MgCu2-type PrOs2: theory against experiment

Volume: measured: 18.75 Å³/atom (diffraction) | calculated: r2SCAN+rVV10 18.83 Å³/atom; PBEsol 18.61 Å³/atom; r2SCAN 18.98 Å³/atom; PBE 19.27 Å³/atom